WC run on ordered Cd0.5Zn0.5Se0.25S0.75 in C2 (remark: doubtful: it includes the strain energy of another functional's geometry) finished: energy of formation = -0.7 eV per atom
DFT-LDA run on PbCdTe2 in Pmc21 finished: energy of formation = -0.2 eV per atom
AM05 run on CaMgRh2N2 in Fmmm finished: energy of formation = -0.5 eV per atom
GGA-PBEsol run on Sb2GaN2As in P3m1 finished: energy of formation = 0.3 eV per atom
r²SCAN+D3(BJ) run on GaB2P3 in P3m1 (remark: doubtful: it includes the strain energy of another functional's geometry) finished: energy of formation = -0.2 eV per atom
GGA-PBEsol run on ordered Hf0.5Ti0.5O2 in P-421m finished: energy of formation = -3.3 eV per atom [experimental value: HfTiO4 (orthorhombic alpha-PbO2 type, disordered, Pbcn): formation enthalpy -2034 kJ/mol (powder, 298 K, oxide-melt solution calorimetry with tabulated oxide enthalpies)]
r2SCAN meta-GGA run on Ni2Co3 in R-3m finished: energy of formation = 0.0 eV per atom
HSE06 hybrid DFT run on ZrRh2Ni in P4/mmm finished: energy of formation = -0.7 eV per atom
HSE06 hybrid DFT run on BaZnOSe in P3m1 finished: energy of formation = -1.9 eV per atom
revTPSS run on Cu3Te2 in R32 finished: energy of formation = 0.0 eV per atom
vdW-DF-C09 run on HfIn2 in P4/mmm finished: energy of formation = -0.1 eV per atom
PET-OMat-S (machine-learned potential) run on CrAu3 in Pm-3m (remark: not the ground state) finished: energy of formation = 0.0 eV per atom